Calculated properties

We ran PBE+U on KCoCrF6 [No. 15] and found that its a-axis lattice constant is 10.35 Å, its b is 10.55 Å, its lattice constant c is 7.262 Å and its lattice parameter β (conventional cell) is 134.2 deg. When LaYAl2O6 [No. 155] (+1% uniaxial strain along [0001]) is calculated with DFT-PBE, the a-axis lattice constant is 5.361 Å, the lattice constant c is 13.15 Å, the theoretical density is 5.750 g cm⁻³, the mean NN distance is 2.008 Å, the min. Al–1NN distance is 1.913 Å and the longest Al–X distance (X = first-shell neighbor) is 1.939 Å. When Mo7CrN8 [No. 8] (-1% biaxial strain in the (001) plane) is calculated with DFT-PBE, the a-axis lattice constant is 9.818 Å, the b is 5.659 Å, the lattice constant c is 5.634 Å, the theoretical density is 8.868 g cm⁻³, the mean NN distance is 2.116 Å and the min. Cr–1NN distance is 2.048 Å. We ran PBE+D3(BJ) on Al2AsPO8 [No. 16] (-2.4% biaxial strain in the (100) plane) and found that its a-axis lattice constant is 4.810 Å, its b is 4.931 Å, its lattice constant c is 7.065 Å, its theoretical density is 2.853 g cm⁻³, its mean NN distance is 1.679 Å and its min. P–1NN distance is 1.571 Å. We ran DFT-PBEsol on HfTiSi2 [No. 47] and found that its a-axis lattice constant is 3.744 Å, its b is 3.843 Å, its lattice constant c is 4.320 Å, its theoretical density is 7.548 g cm⁻³ and its mean NN distance is 2.682 Å. We ran DFT-PBEsol on ZrMoN2 [No. 164] and found that its a-axis lattice constant is 2.938 Å, its lattice constant c is 5.808 Å, its theoretical density is 8.228 g cm⁻³ and its mean NN distance is 2.207 Å. We ran DFT-PBEsol on Cd5SeTe4 [No. 160] and found that its a-axis lattice constant is 4.542 Å, its lattice constant c is 55.57 Å, its theoretical density is 5.778 g cm⁻³ and its mean NN distance is 2.760 Å. When CoIr3Sn4 [No. 146] is calculated with DFT-PBEsol, the a-axis lattice constant is 7.246 Å, the lattice constant c is 8.840 Å, the theoretical density is 13.76 g cm⁻³ and the mean NN distance is 2.676 Å. When Ba2ZrTiO6 [No. 123] is calculated with DFT-PBEsol, the a-axis lattice constant is 4.105 Å, the lattice constant c is 8.141 Å, the theoretical density is 6.169 g cm⁻³, the mean NN distance is 2.175 Å, the min. O–1NN distance is 1.940 Å and the longest O–X distance (X = first-shell neighbor) is 2.130 Å. When V2CN [P4/mmm] is calculated with DFT-PBE, the a-axis lattice constant is 2.925 Å, the lattice constant c is 4.140 Å, the theoretical density is 5.996 g cm⁻³, the mean NN distance is 2.068 Å, the min. N–1NN distance is 2.068 Å and the longest N–X distance (X = first-shell neighbor) is 2.070 Å. When TiPtPd2Si4 [No. 6] (-2% uniaxial strain along [010]) is calculated with DFT-PBEsol, the a-axis lattice constant is 5.577 Å, the b is 3.395 Å, the lattice constant c is 6.266 Å, the theoretical density is 7.950 g cm⁻³, the mean NN distance is 2.459 Å and the min. Si–1NN distance is 2.422 Å. We ran PBE+D3(BJ) on VMoS2Se2 [P-6m2] (+0.8% biaxial strain in the (0001) plane) and found that its a-axis lattice constant is 3.232 Å, its lattice constant c is 12.22 Å, its theoretical density is 5.542 g cm⁻³, its mean NN distance is 2.442 Å, its min. Se–1NN distance is 2.467 Å and its longest Se–X distance (X = first-shell neighbor) is 2.467 Å. When EuOs2B2 [No. 70] is calculated with PBE+U, the a-axis lattice constant is 6.570 Å, the b is 9.274 Å and the lattice constant c is 10.12 Å. We ran DFT-PBEsol on WMoO6 [No. 129] (+1.5% biaxial strain in the (001) plane) and found that its a-axis lattice constant is 5.382 Å, its lattice constant c is 7.839 Å, its theoretical density is 5.497 g cm⁻³, its mean NN distance is 1.831 Å, its min. O–1NN distance is 1.740 Å and its longest O–X distance (X = first-shell neighbor) is 1.922 Å. We ran r2SCAN+D3(BJ) on AlB5N3P3 [No. 38] and found that its a-axis lattice constant is 6.692 Å, its b is 8.942 Å, its lattice constant c is 5.208 Å, its theoretical density is 2.302 g cm⁻³ and its mean NN distance is 1.611 Å. We ran DFT-PBE on HfZrTiN3 [No. 44] (+0.8% biaxial strain in the (001) plane) and found that its a-axis lattice constant is 3.192 Å, its b is 4.516 Å, its lattice constant c is 9.447 Å, its theoretical density is 8.771 g cm⁻³, its mean NN distance is 2.218 Å and its min. Ti–1NN distance is 2.208 Å. When FePdNi [No. 44] (-3% uniaxial strain along [010]) is calculated with DFT-PBEsol, the a-axis lattice constant is 2.662 Å, the b is 3.396 Å, the lattice constant c is 8.107 Å, the theoretical density is 10.01 g cm⁻³, the mean NN distance is 2.504 Å and the min. Fe–1NN distance is 2.461 Å. When MnFeCo3Pd3 [No. 99] (-0.8% biaxial strain in the (001) plane) is calculated with DFT-PBE, the a-axis lattice constant is 3.826 Å, the lattice constant c is 7.216 Å, the theoretical density is 9.539 g cm⁻³, the mean NN distance is 2.532 Å, the min. Mn–1NN distance is 2.639 Å and the longest Mn–X distance (X = first-shell neighbor) is 2.812 Å. We ran PBE+U on Co4GaAlO7 [No. 194] and found that its a-axis lattice constant is 3.210 Å and its lattice constant c is 33.12 Å. When Hf3C2 [No. 194] is calculated with DFT-PBE, the a-axis lattice constant is 3.284 Å, the lattice constant c is 16.41 Å, the theoretical density is 12.12 g cm⁻³ and the mean NN distance is 2.247 Å. When Zr4TiC2N3 [No. 139] is calculated with DFT-r2SCAN, the a-axis lattice constant is 3.250 Å, the lattice constant c is 22.77 Å, the theoretical density is 6.609 g cm⁻³ and the mean NN distance is 2.230 Å. We ran PBE+D3(BJ) on Sb2Te3 [No. 62] (+3% biaxial strain in the (100) plane) and found that its a-axis lattice constant is 12.12 Å, its b is 4.343 Å, its lattice constant c is 12.38 Å, its theoretical density is 6.384 g cm⁻³, its mean NN distance is 2.906 Å and its min. Te–1NN distance is 2.845 Å. In the lab, unstrained Sb2Te3 (R-3m) shows a density of 6.4918 g/cm³ (powder, X-ray density, XRD Rietveld refinement). We ran DFT-PBEsol on YAl3Ga2N6 [No. 156] (-3.6% biaxial strain in the (0001) plane) and found that its a-axis lattice constant is 2.903 Å, its lattice constant c is 14.91 Å, its theoretical density is 6.001 g cm⁻³, its mean NN distance is 2.059 Å, its min. Y–1NN distance is 2.276 Å and its longest Y–X distance (X = first-shell neighbor) is 2.278 Å. We ran DFT-PBEsol on SnGe [No. 216] and found that its a-axis lattice constant is 6.109 Å, its theoretical density is 5.575 g cm⁻³ and its mean NN distance is 2.645 Å. We ran DFT-r2SCAN on SnGeSi14 [No. 111] (+4.5% uniaxial strain along [001]) and found that its a-axis lattice constant is 5.459 Å, its lattice constant c is 11.54 Å, its theoretical density is 2.822 g cm⁻³, its mean NN distance is 2.398 Å, its min. Si–1NN distance is 2.384 Å and its longest Si–X distance (X = first-shell neighbor) is 2.550 Å. We ran DFT-r2SCAN on TiTa5Ru6 [No. 10] (-1% biaxial strain in the (010) plane) and found that its a-axis lattice constant is 5.355 Å, its b is 4.407 Å, its lattice constant c is 7.872 Å, its theoretical density is 14.01 g cm⁻³, its mean NN distance is 2.625 Å and its min. Ru–1NN distance is 2.557 Å. When InGaSeTe [No. 69] is calculated with DFT-r2SCAN, the a-axis lattice constant is 6.585 Å, the b is 11.76 Å, the lattice constant c is 11.89 Å, the theoretical density is 5.645 g cm⁻³, the mean NN distance is 2.704 Å and the min. Ga–1NN distance is 2.439 Å. When NiAs-type TiS (-0.8% uniaxial strain along [0001]) is calculated with DFT-PBEsol, the a-axis lattice constant is 3.217 Å, the lattice constant c is 6.364 Å, the theoretical density is 4.653 g cm⁻³, the mean NN distance is 2.446 Å, the min. S–1NN distance is 2.446 Å and the longest S–X distance (X = first-shell neighbor) is 2.446 Å. Experimentally, unstrained TiS (NiAs type, P63/mmc) has a = 3.299, c = 6.38 Å (298 K). Experimentally, unstrained TiS (hexagonal, P63/mmc) has a density of 4.46 g/cm³ (theoretical density). We ran DFT-PBE on Sn2CGe [No. 156] and found that its a-axis lattice constant is 3.953 Å, its lattice constant c is 6.712 Å, its theoretical density is 5.887 g cm⁻³, its mean NN distance is 2.349 Å, its min. Ge–1NN distance is 2.571 Å and its longest Ge–X distance (X = first-shell neighbor) is 2.688 Å. We ran DFT-PBE on V2Mo3Ge2Si [No. 72] and found that its a-axis lattice constant is 9.635 Å, its b is 9.741 Å and its lattice constant c is 4.938 Å. We ran DFT-PBEsol on NiFe [No. 221] and found that its a-axis lattice constant is 2.807 Å, its theoretical density is 8.595 g cm⁻³ and its mean NN distance is 2.431 Å. In the lab, NiFe (tetrataenite, P4/mmm) shows a density of 8.28 g/cm³. When L12 ZrIr3 [No. 221] is calculated with DFT-PBE, the a-axis lattice constant is 3.977 Å, the theoretical density is 17.63 g cm⁻³ and the mean NN distance is 2.812 Å. As measured, it has a = 3.943 Å (diffraction).